DFT results

Formula & Space group & System & Theory & Volume [Å³ per atom] & experiment \\
\hline
Mg4La2PtZn & Amm2 & - & DFT (PBEsol) & 23 & - \\
Sr2CrTaO6 & P4/mbm & spins ferromagnetic & DFT (PBEsol) & 12 & - \\
TaMo2B2 & P4/mbm & +2.4% biaxial strain in the (001) plane & HISS & 12 & - \\
HfSiSe & P4/nmm & +1% biaxial strain in the (100) plane & PET-OMat-S (machine-learned potential) & 19 & unstrained HfSiSe (P4/nmm): volume 18.27 Å³/atom (diffraction) \\
intermetallic FePt$_{3}$Mg$_{2}$ & P4/mmm & - & DFT (r2SCAN) & 15 & - \\
C$_{6}$FI$_{2}$N$_{3}$O$_{6}$ & C2 & +2% uniaxial deformation along [001] & PET-MAD-S 1.6+D3(BJ) (machine-learned potential) & 16 & - \\
AgZn5 & Cmmm & -1.5% uniaxial strain along [010] & hybrid DFT (HSE06) & 15 & - \\
chromium tin sulfide CrSnS$_{2}$ & R$\bar{3}$m & all spins aligned parallel & optPBE-vdW & 22 & - \\
ScBi$_{3}$Sb$_{2}$Te$_{9}$ & P3m1 & +1% uniaxial deformation along [11$\bar{2}$0] & rev-vdW-DF2 & 33 & - \\
intermetallic Ni$_{5}$FeCo$_{4}$ & P4/mmm & - & DFT (PBEsol) & 11 & - \\
rubidium copper zinc sulfide RbCuZnS$_{2}$ & Cmme & - & TM & 22 & - \\
Zr$_{4}$O$_{2}$SbS & P$\bar{6}$m2 & - & hybrid DFT (HSE06) & 16 & - \\
ZrPt2Ni & I4/mmm & - & PET-OMat-S (machine-learned potential) & 16 & - \\
magnesium manganese chloride Mg$_{2}$MnCl$_{6}$ & C2/m & ferromagnetic (001) sheets with alternating magnetization & r2SCAN+rVV10 & 22 & - \\
InCuO & Cmme & at 5 GPa & DFT (PBEsol) & 15 & - \\
Cs2KVBr6 & Fm-3m & spins ferromagnetic & WC & 35 & - \\